First-principles data

According to PBEsol, trigonal TaZrVN₃ [P3, no. 143] has a B0 of 270 GPa.

Experiment gives CaCrO4 (I41/amd) a bulk modulus of 103.7 GPa (powder, energy-dispersive X-ray diffraction in a diamond anvil cell). According to PBEsol, chromatite (calcium chromate) has a B0 of 78 GPa.

At the MACE-MPA-0 (machine-learned potential) level, trigonal TiPdB [P3̄m1, no. 164] shows a B0 of 114 GPa.

According to HSE06, TaNi5 [Cmmm] has a B0 of 223 GPa.